Simulation summary

We ran DFT (PBEsol) on hexagonal Mg₂CoAl in P6₃/mmc and found that its atomic volume is 16.4 Å³ per atom.

When monoclinic SnPtS₂Te₂ in P2/m (biaxial ε_∥ = -2.4%, (001) plane) is calculated with DFT-LDA, the atomic volume is 23.0 Å³ per atom.

We ran rev-vdW-DF2 on monoclinic Sc₈SeS₅Te₆ in Pm and found that its atomic volume is 24.4 Å³ per atom.

We ran PET-OMat-S (machine-learned potential) on tetragonal Cr₄Mg in I4/m and found that its atomic volume is 12.7 Å³ per atom.

We ran PET-OMat-S (machine-learned potential) on tetragonal Mn₂FeAl₃ in P4/mmm (biaxial ε_∥ = +2%, (001) plane) and found that its atomic volume is 12.5 Å³ per atom.

When orthorhombic YAu₂Zn₅ in Immm (biaxial ε_∥ = +0.75%, (001) plane) is calculated with r2SCAN meta-GGA, the atomic volume is 17.8 Å³ per atom.

We ran rev-vdW-DF2 on tetragonal Hf₄NbN₄ in I4/m and found that its atomic volume is 12.5 Å³ per atom.

When CrIr7 in Fm-3m (+1.5% biaxial strain in the (111) plane) is calculated with HSE06 hybrid DFT, the atomic volume is 14.2 Å³ per atom.

When trigonal La₃YLu₂O₉ in P3m1 (biaxial ε_∥ = -2%, (10-10) plane) is calculated with SevenNet-0 (machine-learned potential), the atomic volume is 14.7 Å³ per atom.

We ran HSE06 hybrid DFT on AuAg4In in Cmmm and found that its atomic volume is 18.3 Å³ per atom.

When orthorhombic ZnHfO₃ in Amm2 is calculated with SOGGA, the atomic volume is 16.7 Å³ per atom.

When rhombohedral Hg₂Zn₃SSe₄ in R3m is calculated with Stillinger-Weber (force field), the atomic volume is 24.3 Å³ per atom.

When hexagonal VTe₂ (vanadium ditelluride) in P6₃mc (biaxial ε_∥ = +1.5%, (0001) plane) is calculated with rev-vdW-DF2, the atomic volume is 25.4 Å³ per atom. When unstrained VTe2 (C2/m) is measured, the volume is 24.47 Å³/atom (diffraction).

We ran PET-OMat-S (machine-learned potential) on trigonal CaEu₂Al₆Ge₆ in P-31m and found that its atomic volume is 22.2 Å³ per atom.

We ran DFT (PBEsol) on hexagonal La₂AuAgSi₂ in P-6m2 and found that its atomic volume is 22.6 Å³ per atom.

We ran DFT (PBEsol) on Nb5W4 in I4/mmm and found that its atomic volume is 16.6 Å³ per atom.

When trigonal HgZn₇S₇Se in P3m1 is calculated with DFT (PBEsol), the atomic volume is 20.3 Å³ per atom.

We ran DFT (PBEsol) on orthorhombic Li₂MnAlO₄ in Pmn2₁ and found that its atomic volume is 10.2 Å³ per atom.

We ran HSE06+D3 on monoclinic ZrPt₂Se₆ in C2/m (biaxial ε_∥ = -2.4%, (001) plane) and found that its atomic volume is 22.4 Å³ per atom.

We ran rev-vdW-DF2 on NbTe2 in P63/mmc (-1% biaxial strain in the (0001) plane) and found that its atomic volume is 25.8 Å³ per atom. Experiment gives unstrained NbTe2 (C2/m) a volume of 26.20 Å³/atom (diffraction).

When orthorhombic Sc₂Ga₃ in Immm (biaxial ε_∥ = +1.5%, (100) plane) is calculated with r2SCAN meta-GGA, the atomic volume is 19.1 Å³ per atom.

When monoclinic Ca₂HfZrSb₄ in P2/m is calculated with r2SCAN meta-GGA, the atomic volume is 28.2 Å³ per atom.

When tetragonal Mn₄AuAl₅ in P4/mmm is calculated with r2SCAN meta-GGA (remark: doubtful), the atomic volume is 14.0 Å³ per atom.

When TlI-type tin(II) sulfide (biaxial ε_∥ = +2%, (010) plane) is calculated with DFT (PBEsol), the atomic volume is 23.8 Å³ per atom. Experimentally, unstrained SnS (Pnma) has a volume of 24.19 Å³/atom (diffraction).

When trigonal Ba₂I₃Br in P-3m1 is calculated with HSE06 hybrid DFT, the atomic volume is 40.7 Å³ per atom.

When triclinic HgGa₂S₂Se₂ in P1 is calculated with SevenNet-l3i5 (machine-learned potential), the atomic volume is 25.4 Å³ per atom.

We ran HSE06 hybrid DFT on Sb4Te3 in R-3m (-3% uniaxial strain along [11-20]) and found that its atomic volume is 32.3 Å³ per atom.

When β-MoNi₄ (biaxial ε_∥ = +2%, (110) plane) is calculated with PET-OMAD-S (machine-learned potential), the atomic volume is 11.5 Å³ per atom. In experiments on unstrained MoNi4 (I4/m), the volume is 11.66 Å³/atom (diffraction).

We ran PET-OMat-S (machine-learned potential) on orthorhombic Co₆CdHg₂Si₃ in Cmmm and found that its atomic volume is 13.0 Å³ per atom.

When monoclinic LaAlTeSe in Pm (uniaxial strain ∥ [010]: -2.25%) is calculated with r2SCAN meta-GGA, the atomic volume is 27.3 Å³ per atom.

We ran SevenNet-0 (machine-learned potential) on tetragonal AlTi₄W₅ in P4/mmm (remark: doubtful: it relaxed to a cell whose proportions differ from the given one's by over 8%) and found that its atomic volume is 15.7 Å³ per atom.

We ran r2SCAN+rVV10 on orthorhombic TaCr₂Co₅ in Cmmm and found that its atomic volume is 11.2 Å³ per atom.